monoclinic CdZn2SSe2 [Cm] | Stillinger-Weber (force field) | mean atomic volume: 23.4 A^3/atom
monoclinic ZnCdAl4Se8 [C2] | PET-OMAD-S (machine-learned potential) | mean atomic volume: 24.4 A^3/atom
Si3C5 [P-43m] | PBEsol | mean atomic volume: 9.1 A^3/atom
B2 W0.5Mo0.5 | r2SCAN | mean atomic volume: 15.8 A^3/atom
tetragonal SiS2 [I-42d] | PBE | mean atomic volume: 23.3 A^3/atom; vs experiment: volume 21.34 Å³/atom (diffraction)
rhombohedral MgZnSiGeO6 [R3] | r2SCAN | mean atomic volume: 9.3 A^3/atom
orthorhombic Pd2Pt2Cd8MgZn3 [Fmm2] | PET-OMAD-S (machine-learned potential) | mean atomic volume: 17.0 A^3/atom
bcc Tl | PBE+D3(BJ) | mean atomic volume: 29.8 A^3/atom; vs experiment: volume 29.25 Å³/atom (diffraction)